Calculated properties

| crystal | symmetry | system | method | result | measured |
|---|---|---|---|---|---|
| SiC: 4H-SiC with 2 N added and 3 C removed, in charge state +2, structure 19b8f1 | - | - | PBEsol | energy from the start -0.16 eV | - |
| Li2 S4 Sn1 Sr1 | No. 121 | (100) surface | r2SCAN+rVV10 | semilocal ionisation energy 6.88 eV; semilocal electron affinity 3.93 eV | - |
| K3 La4 Na3 O9 | No. 160 | - | LDA | volume 16.2 Å³/atom | - |
| SiO2 molecular sieve with AFI topology at 3 bar and 370 K | - | binary SF6/N2, y_SF6 = 10% | PBE-D4 | selectivity 439 | - |
| As1 P1 Si7 Zn1 | No. 160 | - | r²SCAN | volume 20.4 Å³/atom | - |
| Se3 Ta2 | No. 187 | without spin polarization | r2SCAN+rVV10 | density 9.37 g/cm³; cohesive energy 5.83 eV/atom; states at Fermi level 0.196 per eV per atom | Se3 Ta2 (Mo2S3 type, P21/m): density = 10.04 g/cm³ (X-ray density, X-ray diffraction) |
| Ni1 Pa1 Te1 | No. 129 | - | r²SCAN | volume 24.7 Å³/atom | - |
| Pt/Co3/Ag1 (ε = −2.4%) | - | - | PBEsol | strain energy of magnet and cap 2.02 J/m² | - |
| GaAs incorporating 42% GaP and 10^19.3 zinc atoms per cm³, grown at 1000 °C with anion share 0.6 under a hydrogen pressure of 10^−1 bar and subsequently heat-treated at 475 °C | - | - | HSE (33% exact exchange) defect energies in mass action | log10 of the holes per cm³ 19.30; supersaturation -0.369 eV | - |
| CsTa3Se6 | P31m | - | PBE | density 6.09 g/cm³; energy above competing phases 101 meV/atom; cohesive energy 4.97 eV/atom; states at Fermi level 0.63 per eV per atom | - |
| Li3CuSiS4 | Pnma | P on S's site | r2SCAN, against HSE06's band edges | defect's donor level, below the conduction-band bottom 3.29 eV; defect's acceptor level, above the valence-band top 1.11 eV; defect's deepest level, from the nearer band edge 1.11 eV | - |
| BeAl2O4 (beryllium aluminum oxide) | No. 227 | - | r2SCAN+rVV10 | volume 8.1 Å³/atom | BeAl2O4 (Pnma): volume = 8.12 Å³/atom (298 K, diffraction) |